Q: What does HSE06 give for In2AlGaS4 (space group I-42m, tetragonal)?
A: The enthalpy of formation is -0.81 eV per atom.

Task: estimate the PET-OMat-S (machine-learned potential) result for GeSn9 (space group R3m, rhombohedral).
Answer: bulk modulus B 36 GPa

Task: estimate the GGA-PBEsol result for Cd3Hg2SeTe4 (space group R3m, rhombohedral).
Answer: V/N 33.1 Å^3/atom

Task: estimate the HSE06 result for AuRhS2 (space group R-3m, rhombohedral).
Answer: V/N 18.9 Å^3/atom

Task: estimate the GGA-PBEsol result for Sr4Mg2SbAs3 (space group Cm, monoclinic).
Answer: harmonic mean of the directional hole effective masses 0.368 m_e, Hill-averaged shear modulus GH 25.01 GPa, E_Hill 62.27 GPa, highest zone-center phonon frequency of the computed cell 272.9 cm⁻¹, mixing energy relative to Sr2MgSb2 and Sr2MgAs2 in the Cmc21 structure 2.297 meV per atom and VRH Poisson's ratio 0.245

Task: estimate the MS-B86bl result for ReTiMoS6 (space group P3m1, trigonal).
Answer: net spin moment 0.06 Bohr magnetons per atom

Q: What does HSE06 give for Sc3InN4 (space group I4/mmm, tetragonal) (P = 4.5 GPa)?
A: The calculated direct band gap is 1.783 eV.

Q: What does r²SCAN give for Ti2Cu3 (space group C2/m, monoclinic)?
A: The V/N is 13.6 Å^3/atom.
Measurements on Ti2Cu3 (I4/mmm) find a volume of 13.77 Å³/atom (diffraction).